DFT results

PW91 gives SrGaGeH (P3m1) a computed E<sub>g</sub> (direct) of 0.318 eV.
HSE predicts that CuAu-ordered Ga<sub>0.5</sub>Al<sub>0.5</sub>As (P-4m2) (+2.4% biaxial strain in the (110) plane, other dimensions held) has a computed E<sub>g</sub> (direct) of 1.489 eV.
HSE06@PBE gives NaCl-type BaTe a computed E<sub>g</sub> (direct) of 2.575 eV.
GGA-PBE predicts that tetragonal LiInO<sub>2</sub> (+2% biaxial strain in the (001) plane) has a computed E<sub>g</sub> (direct) of 2.512 eV.
GFN1-xTB (tight binding) gives ordered Ge<sub>0.75</sub>Si<sub>0.25</sub> (P-4m2) (+3% uniaxial strain along [001]) (remark: doubtful: the gap is so narrow that the bands may be crossed or inverted) a computed E<sub>g</sub> (direct) of 0.311 eV.
SCAN predicts that calcite LuBO3 (R-3c) has a computed E<sub>g</sub> (direct) of 6.017 eV.
GLLB-SC predicts that zinc-blende CdSe (F-43m) (+2.4% biaxial strain in the (001) plane) has a computed E<sub>g</sub> (direct) of 1.259 eV. Experimentally, unstrained CdSe (zincblende, F-43m) has a band gap of 1.7 eV (300 K).
GGA-PBEsol predicts that antiperovskite K<sub>3</sub>BrO (on the lattice of K3AuO) has a computed E<sub>g</sub> (direct) of 0.884 eV.
optB88-vdW gives ordered Ga<sub>0.5</sub>Sc<sub>0.5</sub>N (P3m1) a computed E<sub>g</sub> (direct) of 2.396 eV.
PBE0@PBE gives CdPdF6 (R-3) (on the lattice of CdSnF6) a computed E<sub>g</sub> (direct) of 4.540 eV.
HSE06@PBE gives rock-salt CsCl (Fm-3m) a computed E<sub>g</sub> (direct) of 6.368 eV. Experimentally, CsCl (Pm-3m) has a band gap of 8.3 eV.
GW (G₀W₀@PBE) predicts that ordered Sc<sub>0.5</sub>Al<sub>0.5</sub>N (P3m1) has a computed E<sub>g</sub> (direct) of 4.539 eV.
GGA-PBEsol gives ZnSiN<sub>2</sub> (R3m) a computed E<sub>g</sub> (direct) of 0.730 eV.
SCAN predicts that GaAlN2 (P3m1) has a computed E<sub>g</sub> (direct) of 3.330 eV.
r2SCAN+D4 predicts that zincblende AlP (+1.6% uniaxial strain along [001]) has a computed E<sub>g</sub> (direct) of 3.933 eV. Experimentally, unstrained AlP (zincblende, F-43m) has a smallest direct gap of 3.63 eV (4 K, optical).
GGA-PBEsol gives KTaO3 (Pm-3m) (+2% biaxial strain in the (001) plane) a computed E<sub>g</sub> (direct) of 2.599 eV. Experiment gives unstrained KTaO3 (Pm-3m) a smallest direct gap of 4.35 eV (single crystal, spectroscopic ellipsometry).
GGA-PBE gives wurtzite ZnSe a computed E<sub>g</sub> (direct) of 1.391 eV. Experiment gives it a band gap of 2.83 eV (wurtzite, 300 K).
GGA-PBE gives ordered Mg<sub>0.5</sub>Zn<sub>0.5</sub>O (R3m) (+2.25% uniaxial strain along [11-20]) a computed E<sub>g</sub> (direct) of 1.664 eV. In the lab, Mg0.5Zn0.5O (alloy, P63mc) shows a band gap of 4.5 eV (film).
r²SCAN gives cubic Ag2O (Pn-3m) a computed E<sub>g</sub> (direct) of 0.239 eV. Experiment gives Ag2O (Pn-3m) a band gap of 1.35 eV (approximate).
GGA-PBE gives alpha-GeTe (R3m) (-1.2% biaxial strain in the (0001) plane) a computed E<sub>g</sub> (direct) of 0.749 eV.
HSE predicts that AlBNP (P3m1) (at 4 GPa) has a computed E<sub>g</sub> (direct) of 2.380 eV.
GW (G₀W₀@PBEsol) gives rocksalt CaSe (Fm-3m) (+2% biaxial strain in the (001) plane) a computed E<sub>g</sub> (direct) of 4.511 eV. As measured, unstrained CaSe (NaCl type, Fm-3m) has a smallest direct gap of 4.9 eV (single crystal, 2 K, direct gap at X point).
GGA-PBEsol gives B1 NaI (at 1 GPa) a computed E<sub>g</sub> (direct) of 3.745 eV. Measurements on NaI (Fm-3m) at ambient pressure find a band gap of 5.9 eV.
AM05 gives BaMg<sub>2</sub>Sb<sub>2</sub> (P-3m1) (at 3 GPa) a computed E<sub>g</sub> (direct) of 1.534 eV.